Formula & Space group & System & measured & Functional & Remark & Volume [Å³ per atom] \\
\hline
Al5W & R32 & -2% biaxial strain parallel to (10-10) & - & LDA+SOC & - & 14 \\
AlAu4Mg3 & I4/mmm & - & - & SG4 & - & 17 \\
HgLi2SiSSe3 & Cm & - & - & HSE06 & - & 23 \\
ordered HgSe0.5Te0.5 & I212121 & - & - & r²SCAN & - & 32 \\
Cr7Ge & Pm-3 & - & - & HSE06 & - & 11 \\
C4H10 & P21/c & - & - & r2SCAN+D3(BJ) & doubtful: two programs disagree under rVV10 & 8 \\
GeH3F2NOS & P-1 & 0.5 GPa & - & rVV10 & - & 13 \\
GaZn2AgS4 & C2 & - & - & MACE-MPA-0 (machine-learned potential) & - & 21 \\
C13H12N2O2 & P-1 & 3 GPa & C13H12N2O2 (P-1) at ambient pressure: volume 10.06 Å³/atom (298 K, diffraction) & r2SCAN+D3(BJ) & - & 8 \\
PtIrGdCa & Amm2 & - & - & r²SCAN & - & 22 \\
Ni3PdTi2HfP4 & Pm & 6 GPa & - & r²SCAN & - & 14 \\
ordered W0.5Mo0.5AsBr & P3m1 & +1% biaxial strain parallel to (0001) & - & r2SCAN+rVV10 & - & 21 \\
Ga2Nb4BC & P-31m & - & - & PET-OMAD-S (machine-learned potential) & - & 15 \\
Ag3Pd3CaSr2Ba3 & C2 & -2% biaxial strain parallel to (100) & - & PBEsol & - & 28 \\
WTiK2N4 & I-4 & - & - & WC & - & 17 \\
CrFe4Rh & F-43m & - & - & LDA & doubtful & 11 \\
AlSb & P63/mmc & - & AlSb (F-43m): volume 28.86 Å³/atom (diffraction) & PBEsol & - & 23 \\
VWSiGe3 & C2 & - & - & PBEsol & - & 14 \\
ordered K0.5Na0.5NbSe3 & Pmm2 & - & - & PBEsol & - & 26 \\
B4NP2As & P3m1 & 7.5 GPa & - & PBEsol & - & 10 \\
Rh2CoSe4 & C2/m & - & - & SevenNet-0 (machine-learned potential) & - & 18 \\
Cs3Li3As2 & R-3m & - & - & r²SCAN & - & 34 \\
SnTiPb2O6 & P4/mmm & - & - & r²SCAN & - & 13 \\
MgTaRh2 & P4/mmm & - & - & r²SCAN & doubtful: it relaxed to a cell whose proportions differ from the given one's by over 8% & 16 \\
TaWMo2C4 & P3m1 & - & - & PBEsol & - & 10 \\
Co2TaMg & Fm-3m & - & - & EAM (force field) & - & 15 \\
L12 Ir3Sc & Pm-3m & 2 GPa & - & HISS+SOC & - & 15 \\
Cu2ZrK2S4 & C2/m & - & - & PBEsol & - & 20 \\
ZnIn2GeO6 & R3 & - & - & HSE06 & - & 11 \\
Hf2MgN & R3m & - & - & r²SCAN & - & 17 \\
TlCuO2 & P63/mmc & - & - & TM & - & 15 \\
In5C3N & P63mc & - & - & r²SCAN & - & 17 \\